C7H5F2NO (P21): calculated and measured properties

Volume
- calculated, LDA: 9.068 Å³/atom
- calculated, r2SCAN+D3(BJ): 9.771 Å³/atom
- calculated, rVV10: 9.822 Å³/atom
- calculated, r2SCAN+rVV10: 9.6 Å³/atom
- calculated, r2SCAN+D3(BJ)-ATM: 9.876 Å³/atom
- lab: 10.34 Å³/atom (123 K, diffraction)